Compound, Space group, Case, Theory, Result, lab value
Ti2N2O, Cmc21, -, DFT (PBEsol), lattice constant a 10.03 Å; lattice constant b 5.981 Å; lattice constant c 5.427 Å; density 2.853 g/cm³; mean distance to the nearest neighbour 1.843 Å, -
tetragonal Rh8Au, I4/mmm, (001) in-plane biaxial strain of -3%, r2SCAN meta-GGA, lattice constant a 7.915 Å; lattice constant c 3.950 Å; density 13.69 g/cm³; mean distance to the nearest neighbour 2.595 Å; shortest distance from Au to its first shell of neighbours 2.674 Å; longest distance from Au to its first shell of neighbours 2.752 Å, -
trigonal HfPtS3Te, P3m1, +3% axial strain in the [0001] direction, r²SCAN+rVV10, lattice constant a 3.688 Å; lattice constant c 11.97 Å; density 7.032 g/cm³; mean distance to the nearest neighbour 2.531 Å; shortest distance from Hf to its first shell of neighbours 2.546 Å; longest distance from Hf to its first shell of neighbours 2.563 Å, -
monoclinic Ag2CdPbS3Te, Cm, -, DFT (PBEsol), lattice constant a 8.520 Å; lattice constant b 8.292 Å; lattice constant c 7.322 Å; density 5.953 g/cm³; mean distance to the nearest neighbour 2.534 Å; β of the conventional cell 125.0 °, -
hexagonal SrGa2P2, P6_3/mmc, -, r2SCAN meta-GGA, lattice constant a 3.908 Å; lattice constant c 16.91 Å; density 4.293 g/cm³; mean distance to the nearest neighbour 2.568 Å, -
CdI2-type silicon disulfide, -, -, HSE06+D3, lattice constant a 3.257 Å; lattice constant c 5.957 Å; density 2.797 g/cm³; mean distance to the nearest neighbour 2.288 Å; shortest distance from S to its first shell of neighbours 2.288 Å; longest distance from S to its first shell of neighbours 2.288 Å, SiS2 (Ibam): density = 2020 kg/m³ (298 K)
monoclinic C5H13Cl3N2Zn, P2_1, at a pressure of 2 GPa, HSE06+D3, lattice constant a 6.558 Å; lattice constant b 7.818 Å; lattice constant c 9.454 Å; density 1.931 g/cm³; mean distance to the nearest neighbour 1.248 Å; shortest distance from N to its first shell of neighbours 1.022 Å, "C5H13Cl3N2Zn (P21): a = 7.038, b = 8.117, c = 9.754 Å (293 K, X-ray diffraction, on the paper's own axes)"
monoclinic C8H6N2S6, P2_1/c, at a pressure of 1 GPa, r²SCAN+D3(BJ), lattice constant a 3.844 Å; lattice constant b 9.771 Å; lattice constant c 14.73 Å; density 1.945 g/cm³; mean distance to the nearest neighbour 1.351 Å; shortest distance from C to its first shell of neighbours 1.084 Å, "C8H6N2S6 (P21/c): a = 4.046, b = 9.986, c = 14.858 Å (single crystal, 150 K, single-crystal X-ray diffraction, on the paper's own axes)"
tetragonal ordered InSb0.5As0.5, P-4m2, -, r2SCAN meta-GGA, lattice constant a 4.493 Å; lattice constant c 12.61 Å; density 5.559 g/cm³; mean distance to the nearest neighbour 2.729 Å; shortest distance from Sb to its first shell of neighbours 2.810 Å; longest distance from Sb to its first shell of neighbours 2.812 Å, -
HfZr3Mo2Si4, Amm2, -1% biaxial strain in the (001) plane, r2SCAN meta-GGA, lattice constant a 3.748 Å; lattice constant b 9.384 Å; lattice constant c 9.529 Å; density 7.495 g/cm³; mean distance to the nearest neighbour 2.543 Å; shortest distance from Si to its first shell of neighbours 2.380 Å, -
D019 Ti3Sn, P6_3/mmc, (0001) in-plane biaxial strain of -1%, r2SCAN meta-GGA, lattice constant a 5.832 Å; lattice constant c 4.782 Å; density 6.185 g/cm³; mean distance to the nearest neighbour 2.894 Å; shortest distance from Ti to its first shell of neighbours 2.887 Å; longest distance from Ti to its first shell of neighbours 2.945 Å, "unstrained Ti3Sn (D0_19, Ni3Sn type, P63/mmc): a = 5.916, c = 4.764 Å; unstrained Ti3Sn (P63/mmc): density = 6 g/cm³"
La2Au6Al, P-3m1, +1.6% uniaxial strain along [0001], r2SCAN meta-GGA, lattice constant a 6.315 Å; lattice constant c 5.657 Å; density 12.63 g/cm³; mean distance to the nearest neighbour 2.744 Å; shortest distance from Au to its first shell of neighbours 2.616 Å; longest distance from Au to its first shell of neighbours 3.407 Å, -
Bi2InS4I, C2/m, +1.5% biaxial strain in the (001) plane, r2SCAN meta-GGA, lattice constant a 12.91 Å; lattice constant b 4.013 Å; lattice constant c 9.842 Å; density 5.785 g/cm³; mean distance to the nearest neighbour 2.724 Å; shortest distance from I to its first shell of neighbours 3.450 Å, -
RuAg2Cu3, P3m1, -, r2SCAN meta-GGA, lattice constant a 2.707 Å; lattice constant c 13.25 Å; density 10.03 g/cm³; mean distance to the nearest neighbour 2.611 Å, -
RhPt2AlGa, Cmmm, -1.2% biaxial strain in the (100) plane, r2SCAN meta-GGA, lattice constant a 2.972 Å; lattice constant b 16.61 Å; lattice constant c 5.855 Å; density 13.55 g/cm³; mean distance to the nearest neighbour 2.546 Å; shortest distance from Al to its first shell of neighbours 2.537 Å, -
Gd3Ni2Au, Pnma, -, PBE+U, lattice constant a 21.85 Å; lattice constant b 4.322 Å; lattice constant c 5.650 Å, -
CaCoRuGe2, F222, I-4m2 order, r2SCAN meta-GGA, lattice constant a 5.787 Å; lattice constant b 5.790 Å; lattice constant c 10.21 Å; density 6.703 g/cm³; mean distance to the nearest neighbour 2.539 Å, -
rhombohedral Ga3AlN3P, R3m, -, HSE06 hybrid DFT, lattice constant a 6.656 Å; lattice constant c 8.223 Å; density 4.880 g/cm³; mean distance to the nearest neighbour 1.998 Å; shortest distance from P to its first shell of neighbours 2.205 Å; longest distance from P to its first shell of neighbours 2.228 Å, -
K6Fe2O5, Cm, -, r2SCAN meta-GGA, lattice constant a 6.908 Å; lattice constant b 11.31 Å; lattice constant c 6.622 Å; density 2.744 g/cm³; mean distance to the nearest neighbour 2.222 Å; β of the conventional cell 94.39 °, -
monoclinic NaLiScSbS4, P2/m, -, HSE06 hybrid DFT, lattice constant a 6.723 Å; lattice constant b 3.806 Å; lattice constant c 6.688 Å; density 3.336 g/cm³; mean distance to the nearest neighbour 2.660 Å; β of the conventional cell 109.1 °, -
L10 iron palladium, -, -, DFT (PBEsol), lattice constant a 2.663 Å; lattice constant c 3.711 Å; density 10.24 g/cm³; mean distance to the nearest neighbour 2.644 Å, "a = 2.73, c = 3.73 Å (L1_0, small primitive tetragonal cell)"
rhombohedral SrY4Se5, R-3m, -, r2SCAN meta-GGA, lattice constant a 4.141 Å; lattice constant c 50.57 Å; density 5.559 g/cm³; mean distance to the nearest neighbour 2.901 Å, -
trigonal Na2Ta2Se3S, P3m1, (0001) in-plane biaxial strain of +2%, HSE06 hybrid DFT, lattice constant a 3.546 Å; lattice constant c 14.62 Å; density 7.061 g/cm³; mean distance to the nearest neighbour 2.659 Å; shortest distance from Se to its first shell of neighbours 2.613 Å; longest distance from Se to its first shell of neighbours 2.936 Å, -
triclinic C14H4S12, P-1, -, r²SCAN+D3(BJ), lattice constant a 6.160 Å; lattice constant b 6.380 Å; lattice constant c 12.19 Å; density 2.035 g/cm³; mean distance to the nearest neighbour 1.437 Å, -